Simulation summary

revPBE+D3 run on α-MnMoO4 (space group C2/m, No. 12) (remark: D3 may have made this false) finished: calculated least direct gap = 1.31 eV
G0W0 from r²SCAN, plus r²SCAN's shift by spin-orbit coupling run on NaCl-type KBr, lattice parameters and atomic positions from r2SCAN+rVV10 finished: calculated least direct gap = 7.40 eV; vs measured: band gap = 7.4 eV
HSEsol run on perovskite BaSnO3 finished: calculated least direct gap = 3.29 eV; vs measured: smallest direct gap = 3.1 eV (cubic perovskite, single crystal, optical transmission)
CAM-B3LYP run on ilmenite NaBiO3 (space group R-3, No. 148), r²SCAN-relaxed geometry finished: calculated least direct gap = 5.47 eV